DFT results

- NaHS (sodium bisulfide) [Pmc21]: DD-r2SCANH computed direct gap Eg,dir 6.026 eV
- carbon dioxide-I: BEEF-vdW computed direct gap Eg,dir 6.624 eV
- Ag2GaAsSe4 [I-4]: HSE06 hybrid DFT computed direct gap Eg,dir 1.790 eV, median optical transition energy E_med 4.294 eV
- In7GaSe5S3 [P3m1], P = 3 GPa: HSE06+D3 computed direct gap Eg,dir 1.269 eV
- KTaO3 (potassium tantalum oxide) [Pm-3m], starting from the Pm-3m structure: MS2 computed direct gap Eg,dir 3.009 eV [expt.: smallest direct gap 4.15 eV (295 K, spectroscopic ellipsometry)]
- As2Se3 (arsenic(III) selenide), two-dimensional crystal, isotropic in-plane strain of +1.2%: HSE06@PBE computed direct gap Eg,dir 1.328 eV
- C4Cl3CoO4Ge [R3]: r2SCAN+rVV10 computed direct gap Eg,dir 3.325 eV
- SiSn [P3m1]: WC computed direct gap Eg,dir 0.219 eV
- Ca5B3O9F [Cm]: HSE06 hybrid DFT computed direct gap Eg,dir 6.021 eV, median optical transition energy E_med 12.40 eV
- K4NiPdS4 [C2/m]: r2SCAN50 computed direct gap Eg,dir 5.610 eV
- ZrS2I2 [P-1], +1.5% (001) biaxial strain, out-of-plane dimension fixed: ωB97X computed direct gap Eg,dir 6.867 eV
- Li4Cl2IBr [I-4]: DFT-LDA computed direct gap Eg,dir 4.657 eV